* monoclinic GaBrI₂ [No. 8], on the lattice of AlBrI2: rSCAN theoretical energy gap 2.1 eV
* orthorhombic SnAsSe [No. 52]: DD-r2SCANH theoretical energy gap 1.9 eV
* tetragonal LiSr₂AuO₄ [No. 123]: r2SCAN+D4 (remark: without LO-TO splitting) highest Γ-point phonon frequency 633 cm-1
* tetragonal Al₂Ru [No. 123]: PBEsol mass density 6.208 g/cm^3, average distance from each atom to its closest neighbor 2.571 Å, lattice constant a 3.125 Å, lattice parameter c 8.494 Å, average Ru-site bond length (12 nearest neighbors) 2.729 Å [experiment: Al2Ru (Fddd): density = 6.206 g/cm³ (X-ray)]
* Sn3Pb2Si3 [Amm2]: MACE-MPA-0 (machine-learned potential) Hill-averaged shear modulus GH 9.09 GPa, Young's modulus (Voigt–Reuss–Hill average) 25.25 GPa, maximum zone-centre phonon frequency ω_max of the modelled cell 307.9 cm-1, VRH Poisson's ratio 0.390, polycrystalline longitudinal sound velocity 2.952 km s⁻¹, polycrystalline shear wave velocity 1.255 km s⁻¹
* AgNaSn2Cl6 [R3]: N12-SX theoretical Eg^dir 4.527 eV
* rhombohedral Ga₇P₂As₂Sb₃ [No. 160]: PET-OMat-S (machine-learned potential) Hill-averaged shear modulus GH 33.02 GPa, Young's modulus (Voigt–Reuss–Hill average) 82.24 GPa, second-order elastic constant C11 101.4 GPa, second-order elastic constant C12 32.21 GPa, second-order elastic constant C13 25.71 GPa, second-order elastic constant C33 114.6 GPa
* monoclinic Cd₂Si₂PSb₃ [No. 5]: mBEEF CBM effective mass 0.08 m0
* rhombohedral PbGe₄SiN₈ [No. 160]: evGW@r2SCAN theoretical Eg^dir 2.113 eV
* tetragonal WRu₄Al₃ [No. 123]: PBEsol bulk modulus B0 251 GPa
* orthorhombic Na₄Mg₂Zn₂Sb₃As [No. 42]: r2SCAN cell volume per atom 26 Å³ per atom
* LiCaN [Pnma]: PET-OMAD-S+D3(BJ) (machine-learned potential) lattice thermal conductivity (κxx + κyy + κzz)/3 at room temperature 9.990 W/(m K), isotropic average of the lattice thermal conductivity tensor at room temperature in the absence of isotopic disorder 10.17 W/(m K)
* orthorhombic In₃AlP₄ [No. 25]: r2SCAN (remark: without LO-TO splitting) highest Γ-point phonon frequency 415 cm-1
* monoclinic Y₂TaNbSe₈ [No. 5]: r2SCAN theoretical Eg^dir 0.462 eV
* ScPtGa [P-6m2]: PBEsol second-order elastic constant C13 84.72 GPa, second-order elastic constant C33 121.4 GPa, second-order elastic constant C44 44.36 GPa, intraband plasma frequency ωp (isotropic average) 4.740 eV, Drude plasma frequency for light polarized in the basal plane 3.704 eV, Drude ħω_p (c-axis component) 6.323 eV
* FeB [Cmcm], -1.2% biaxial strain in the (001) plane: mBEEF near-Fermi-level density of states (DOS, window half-width ≈ 0.2 eV) 0.507 states/eV per atom, average vF 3.769 10⁵ m/s, spin polarisation in the vicinity of the Fermi level -49.06 %, maximum spin magnetic moment on a single atom 1.882 Bohr magnetons, E_strain 3.895 meV/atom, average in-plane normal stress (+ tensile, − compressive) -6.613 GPa [experiment: unstrained FeB (Pnma): ordered moment = 1.1 μB (for Fe, 4 K, magnetisation)]
* ScZn2SbS3O3 [P1]: r2SCAN (remark: doubtful) direction-averaged hole mass mh (harmonic mean) 1.373 m0
* trigonal CaAl₂Ge₂O₈ [No. 147]: PET-OMat-S (machine-learned potential) Hill-averaged shear modulus GH 39.81 GPa, Young's modulus (Voigt–Reuss–Hill average) 103.9 GPa, second-order elastic constant C11 165.5 GPa, second-order elastic constant C12 75.71 GPa, second-order elastic constant C13 45.59 GPa, second-order elastic constant C33 144.6 GPa
* tetragonal Hf₃Cu [No. 123]: optPBE-vdW frequency of the lowest Γ-point optical mode (negative values denote imaginary frequencies) 77.66 cm-1
* LaScGe2O7 [C2]: GW (G0W0@r2SCAN) theoretical Eg^dir 6.337 eV
* trigonal Al₃P₂As [No. 156], at 3 GPa: GFN1-xTB (tight binding) cell volume per atom 21 Å³ per atom
* trigonal GeZr₂S₃Se₃ [No. 156]: rVV10 cell volume per atom 24 Å³ per atom
* SnGeSi6 [R3]: OFR2 (remark: doubtful: it includes the strain energy of another functional's geometry) formation energy 0.2 eV per atom
* orthorhombic WIr₂ [No. 63]: WC theoretical energy gap 0.0 eV
* cubic MoCo₂ [No. 227]: MS0 net spin moment 1.2 μ_B/atom
* L10 VIr: r2SCAN lattice constant a 2.738 Å, lattice parameter c 3.640 Å, mass density 14.80 g/cm^3, average distance from each atom to its closest neighbor 2.657 Å, minimum distance from Ir to its nearest neighbors 2.657 Å, longest Ir–X distance (X = first-shell neighbor) 2.738 Å [experiment: a = 2.77, c = 3.651 Å (diffraction)]
* cubic Sr₄O₃ [No. 215]: HSE06 cell volume per atom 26 Å³ per atom
* Mn2CoAl [F-43m]: WC (remark: doubtful: the run may have ended in a false, metastable or unconverged electronic or spin state) maximum spin magnetic moment on a single atom 3.203 Bohr magnetons
* tetragonal Cu₂GeSiAs₄ [No. 121]: BEEF-vdW near-Fermi-level density of states (DOS, window half-width ≈ 0.2 eV) 0.339 states/eV per atom
* orthorhombic CdHg₄S₅ [No. 44]: PBEsol (remark: doubtful) lattice thermal conductivity (κxx + κyy + κzz)/3 at room temperature 1.129 W/(m K), isotropic average of the lattice thermal conductivity tensor at room temperature in the absence of isotopic disorder 1.133 W/(m K)
* tetragonal HfWO₄ [No. 109]: MACE-MPA-0 (machine-learned potential) cell volume per atom 13 Å³ per atom
* Na2Li4PSb [Pmm2]: optPBE-vdW bulk modulus B0 23 GPa